Computed values

Within PET-MAD-S 1.6 (machine-learned potential), YAgSe$_2$ in #12 (biaxial ε$_∥$ = +1.5%, (100) plane) is found to have a V/N of 26.8 Å3/atom.
Within r²SCAN, MoRuIrO$_6$ in #156 (biaxial ε$_∥$ = -1.2%, (0001) plane) is found to have a V/N of 9.6 Å3/atom.
Hg$_2$Cd$_3$S$_4$Te in #160 was studied in PET-OMat-S (machine-learned potential), where its V/N equals 28.3 Å3/atom.
Y$_6$As$_2$Sb$_3$Bi in #12 (biaxial ε$_∥$ = -0.5%, (001) plane) was studied in PET-OMAD-S (machine-learned potential), where its V/N equals 27.0 Å3/atom.
Within HSE06, PtZr$_3$S$_6$Se$_2$ in #166 (under uniaxial strain of -0.8% in the [0001] direction) is found to have a V/N of 23.2 Å3/atom.
In$_2$Al$_5$P$_5$Sb$_2$ in #160 (under uniaxial strain of -1.5% in the [11-20] direction) was studied in HSE06, where its V/N equals 24.1 Å3/atom.
As measured, unstrained Y2O3 (Ia-3) has a volume of 14.89 Å³/atom (diffraction). Within PBEsol, monoclinic Y$_2$O$_3$ (biaxial ε$_∥$ = +4.5%, (010) plane) is found to have a V/N of 14.3 Å3/atom.
Within PBEsol, MnCo$_2$Pt$_8$ in #12 (biaxial ε$_∥$ = -3%, (100) plane) is found to have a V/N of 13.8 Å3/atom.
Within PBEsol, Cr$_4$CoNiB$_4$ in #47 (biaxial ε$_∥$ = +2%, (100) plane) is found to have a V/N of 8.8 Å3/atom.
Ti$_2$WMn$_3$ in #123 was studied in PBEsol, where its V/N equals 12.8 Å3/atom.
Within PBEsol, Fe$_5$Ga in #123 is found to have a V/N of 11.3 Å3/atom.
TaTiCo3Cu in R3m (+1.6% uniaxial strain along [0001]) was studied in HSE06, where its V/N equals 12.4 Å3/atom.
Cs3Na3Bi2 in P3m1 was studied in HSE06, where its V/N equals 46.3 Å3/atom.
Within PET-OMAD-S (machine-learned potential), Mg$_6$TiO$_8$ in #225 is found to have a V/N of 10.0 Å3/atom.
Mo$_2$TiSe$_3$Te$_3$ in #156 was studied in rev-vdW-DF2, where its V/N equals 22.9 Å3/atom.
TiVO$_4$ in #119 was studied in MACE-MPA-0 (machine-learned potential), where its V/N equals 11.6 Å3/atom.
Cd$_3$HgZn$_4$Se$_8$ in #160 was studied in PET-OMat-S (machine-learned potential), where its V/N equals 26.8 Å3/atom.
Within rev-vdW-DF2, Hf$_3$S$_5$Te in #157 is found to have a V/N of 23.9 Å3/atom.
Experiment gives BaF2 (Fm-3m) a volume of 19.86 Å³/atom (diffraction). Within r²SCAN, hexagonal BaF$_2$ is found to have a V/N of 16.7 Å3/atom.
GaAl$_4$N$_2$P$_3$ in #160 (biaxial ε$_∥$ = -1.6%, (10-10) plane) was studied in r²SCAN, where its V/N equals 16.0 Å3/atom.
Ti$_2$Ag in #63 was studied in PBEsol, where its V/N equals 16.4 Å3/atom.
Within r²SCAN, YLuC$_3$N$_6$ in #146 is found to have a V/N of 15.7 Å3/atom.
Within HSE06, Ca$_2$MgSe$_3$ in #71 is found to have a V/N of 24.3 Å3/atom.
Within MACE-MPA-0 (machine-learned potential), Y$_6$PbGe$_3$Si$_4$ in #1 (biaxial ε$_∥$ = -4.5%, (001) plane) is found to have a V/N of 21.3 Å3/atom.
Within vdW-DF2, CdSr2IrO5 in Immm is found to have a V/N of 16.0 Å3/atom.
Within HSE06, Mg$_2$B$_3$ in #12 (remark: doubtful: the cell's symmetry or starting geometry may have kept it from a lower structure) is found to have a V/N of 13.6 Å3/atom.
Within PBEsol, Zn$_6$LaSc in #123 is found to have a V/N of 17.5 Å3/atom.
Within HSE06, ZrSnO$_4$ in #25 is found to have a V/N of 12.4 Å3/atom.
Bi2Y2Te3S3 in Pm was studied in rVV10, where its V/N equals 30.9 Å3/atom.
Pb$_2$ScTaO$_6$ in #25 was studied in PET-OMat-S (machine-learned potential), where its V/N equals 14.2 Å3/atom.
Within MACE-MPA-0 (machine-learned potential), PbSiTeO$_6$ in #188 is found to have a V/N of 13.6 Å3/atom.
Within PET-MAD-S 1.6 (machine-learned potential), NbAlF3 in Pm-3m is found to have a V/N of 15.5 Å3/atom.